{"formula": "BiFeO₃ (bismuth ferrite)", "sg": "R3c, #161", "case": "under an applied pressure of 5 GPa", "xc": "PBEsol", "average volume per atom [Å3/atom]": 11.6, "experimental value": "BiFeO3 (R3c) at ambient pressure: volume 12.48 Å³/atom (diffraction)"}
{"formula": "KTe₂O₆", "sg": "Fd3̄m, #227", "xc": "r2SCAN", "average volume per atom [Å3/atom]": 15.5, "experimental value": "KTe2O6 (C2/m): volume 14.34 Å³/atom (diffraction)"}
{"formula": "Al₄NPAs₂", "sg": "Cm, #8", "case": "biaxially strained by +1.5% in the (001) plane", "xc": "r2SCAN", "calculated energy gap [eV]": 0.29}
{"formula": "HfSnS3Se", "sg": "P3m1", "case": "+1.2% uniaxial strain along [1-100]", "xc": "HSE06", "calculated energy gap [eV]": 1.21}
{"formula": "AlTaO₄ (aluminum tantalate)", "sg": "Cmmm, #65", "xc": "MACE-MPA-0 (machine-learned potential)", "formation enthalpy [eV atom⁻¹]": -3.06}
{"formula": "Hf₃VO₈", "sg": "C2/m, #12", "case": "+3% axial strain in the [010] direction", "xc": "CHGNet 0.3.0 (machine-learned potential)", "E(ε) − E(0) [meV/atom]": 8.026, "uniaxial stress (+ tensile, − compressive) [GPa]": 6.944}
{"formula": "HfZrSSe₃", "sg": "P3m1, #156", "case": "biaxially strained by +1.5% in the (0001) plane", "xc": "HSE06", "calculated lowest direct bandgap [eV]": 1.683}
{"formula": "La₇Pd₃", "sg": "P6₃mc, #186", "xc": "PET-OMat-S (machine-learned potential)", "formation enthalpy [eV atom⁻¹]": -0.52}
{"formula": "rock-salt ZrN", "sg": "Fm-3m", "xc": "SCAN", "remark": "doubtful: it includes the strain energy of another functional's geometry", "formation enthalpy [eV atom⁻¹]": -2.00, "experimental value": "formation enthalpy -1.908 eV/atom (cubic, 298 K)"}
{"formula": "NbZr3O8", "sg": "P-4m2", "case": "-2% biaxial strain in the (001) plane", "xc": "PBEsol", "εzz (z normal to the (001) plane) [%]": 1.061}
{"formula": "Cu2AuBi", "sg": "F-43m", "xc": "WC", "calculated energy gap [eV]": 0.00}
{"formula": "CdZnO2", "sg": "R3m", "case": "at 2 GPa", "xc": "PBEsol", "lattice parameter a [Å]": 3.343, "lattice constant c [Å]": 16.97, "theoretical density [g/cm3]": 6.363, "average distance from each atom to its closest neighbor [Å]": 2.007, "minimum distance from O to its nearest neighbors [Å]": 1.928, "largest O–ligand distance in the first coordination shell [Å]": 2.179}
{"formula": "Pb₃Sn₂MgS₆", "sg": "P4mm, #99", "case": "under an applied pressure of 0.5 GPa", "xc": "PET-OMat-S (machine-learned potential)", "average volume per atom [Å3/atom]": 25.0}
{"formula": "KNbO₂S", "sg": "P4mm, #99", "case": "(001)-plane biaxial strain: +4.5%, cell clamped out of plane", "xc": "PBEsol", "calculated lowest direct bandgap [eV]": 1.864}
{"formula": "SrPbZr₂O₆", "sg": "Pmm2, #25", "case": "lattice parameters set to CaPbZr₂O₆ values", "xc": "PBEsol", "remark": "doubtful", "harmonic average of the effective mass of holes over crystal directions [m_0]": 1.981}
{"formula": "Cu₂InAlO₄", "sg": "Imm2, #44", "xc": "SevenNet-l3i5+D3(BJ) (machine-learned potential)", "Voigt–Reuss–Hill shear modulus [GPa]": 52.44, "Young's modulus (Voigt–Reuss–Hill average) [GPa]": 141.6, "ν (Hill average)": 0.350, "longitudinal wave velocity of the polycrystalline aggregate [km/s]": 6.256, "vt (polycrystal) [km/s]": 3.003, "Debye temperature (elastic) [K]": 440.5}
{"formula": "Cd₃HgZn₂S₆", "sg": "Cm, #8", "case": "-1.2% axial strain in the [100] direction", "xc": "RPBE", "average electron effective mass [m_0]": 0.15}
{"formula": "SrMgOS", "sg": "R3m, #160", "case": "under an applied pressure of 8 GPa", "xc": "PBE", "average volume per atom [Å3/atom]": 16.4}
{"formula": "thortveitite (scandium disilicate)", "sg": "C2/m, #12", "xc": "HSEsol", "calculated energy gap [eV]": 6.26}
{"formula": "V2S5", "sg": "Pbam", "case": "at 10 GPa", "xc": "PBEsol", "density of states N(E) averaged over approximately EF ± 0.4 eV [states/eV per atom]": 0.621, "spin polarisation near the Fermi level [%]": 15.81, "maximum spin magnetic moment on a single atom [μ_B]": 0.560}
{"formula": "Mg3ZnS4", "sg": "C2/m", "case": "-2.4% biaxial strain in the (010) plane", "xc": "LDA", "harmonic average of the effective mass of holes over crystal directions [m_0]": 0.630}
{"formula": "Cs2LiAlH6", "sg": "Fm-3m", "xc": "PBE", "average electron effective mass [m_0]": 0.45}
{"formula": "MgGeN2", "sg": "P-6m2", "xc": "LDA", "remark": "doubtful", "density of states N(E) averaged over approximately EF ± 0.2 eV [states/eV per atom]": 0.091}
{"formula": "Cd₃ZnTe₂Se₂", "sg": "Cmm2, #35", "case": "biaxially strained by -0.5% in the (010) plane", "xc": "PBE", "average volume per atom [Å3/atom]": 31.0}